First-principles data

Formula; Symmetry; System; Functional; Remark; E_vac − E_CBM [eV]; lab value
In4NAs3; R3m; (11-20) surface, 10.2 Å film; DFT-LDA; -; 4.78; -
MoS2Se2W; Cm; isolated sheet, 1L nanosheet; DFT-LDA; -; 4.00; -
GeSi2; Imm2; (010) slab, film thickness: 17.7 Å, termination: H; DFT (PBE); -; 3.74; -
scandium oxide (Sc2O3); P-3m1; (0001) slab, 11.1 Å thick film; DFT (PBEsol); -; 3.15; -
SSeW; P-3m1; isolated sheet, 1L nanosheet; DFT (PBEsol); doubtful; 3.86; -
hafnium oxide (HfO2); -; (100)-oriented slab, thickness t ≈ 10 Å; DFT (PBE); -; 2.85; -
BiISe; Pnma; (010) slab, 8.4 Å thick film; HSE06 hybrid DFT; -; 3.68; BiISe (Pnma): electron affinity 4.1 eV (film, UPS ionisation energy minus the measured optical gap)
CdPTe3; R-3; isolated sheet, 1L nanosheet; rev-vdW-DF2; -; 4.54; -
MoSeTe; R3m; sheet, 4 layers; WC; doubtful: the k-points may have missed a band edge, or a crossing of bands; 3.49; -
cubic CdS; F-43m; (110) slab, 6.2 Å thick film; DFT-LDA; -; 4.02; CdS (P63mc): electron affinity 4.5 eV (approximate value)
calcium vanadium arsenide (CaV2As2); P-3m1; (11-20) slab, 3.9 Å thick film; DFT (PBE); -; 4.06; -
AlBN2; R3m; (11-20) slab, 14.2 Å thick film; DFT (PBEsol); doubtful: the cells may differ in a second way, such as a distortion that only some of them made, so their differences needn't come from the stated change; 2.48; -
ordered InTe0.5Se0.5; -; isolated sheet; DFT (PBE); doubtful; 4.31; -
BiS3Sb; R3m; isolated sheet, 1L nanosheet; HSE06 hybrid DFT; doubtful; 5.00; -
ordered In0.5Ga0.5Se; -; neutral vacancy on the gallium sublattice in a sheet, 48-atom supercell; HSE03; -; 5.67; -
brookite O2Ti; -; (010) slab, 13.9 Å thick film; DFT (PBE); -; 5.45; O2Ti (rutile, P42/mnm): electron affinity 4 eV
SSeSn; -; isolated sheet; HSE06 hybrid DFT; doubtful; 4.97; -
BiSbSe2Te; R-3m; isolated sheet, 1L nanosheet; TPSS; -; 4.67; -
InGaZnO4; R3m; (11-20) surface, 6.6 Å film; vdW-DF; -; 4.72; -
InAl2As3; P3m1; (11-20) surface, 6.2 Å film; DFT (PBE); -; 4.75; -
ordered Cd0.5Zn0.5S; P3m1; (11-20) slab, 7.9 Å thick film; PBE+D3(BJ); -; 3.88; -
PtS2Se2Zr; -; iodine substituting for sulfur (next to 1 Pt and 2 Zr) in a sheet, doped with 25% iodine; r2SCAN meta-GGA; doubtful; 5.33; -
In3SSeTe; Cm; isolated sheet, 1L nanosheet; DFT-LDA; doubtful; 4.51; -
GeIPSn; Pmn2_1; isolated sheet, 2 layers thick; rev-vdW-DF2; -; 4.39; -
GaInSSe; P6_3mc; isolated sheet, 2 layers thick; rev-vdW-DF2; doubtful; 4.40; -
AsBr2ClSb2; Pmn2_1; isolated sheet, 1L nanosheet; PBEsol+D3(BJ); doubtful: the cell's symmetry or starting geometry may have kept it from a lower structure; 4.37; -
AlGa3N2P2; Cm; (010) slab, 5.3 Å thick film; r²SCAN+D3(BJ); -; 4.32; -
β-AlGaO3; -; (100) slab, 11.8 Å thick film; HSE06@PBE; -; 3.45; -
orthorhombic tridymite (O2Si); C222_1; (110) slab, 8.8 Å thick film; DFT (PBEsol); -; 4.65; O2Si (amorphous): electron affinity 0.9 eV (300 K, approximate)
GeBi2Te4; -; sheet, under +3% of biaxial strain in its plane; r²SCAN+rVV10; doubtful; 4.70; -
BiSbTe3; P2_1/m; isolated sheet, 1L nanosheet; PBE0@PBE; -; 3.77; -
ordered GeS0.75Se1.25; C2; (100) slab, 15.3 Å thick film; DFT-LDA; -; 4.53; -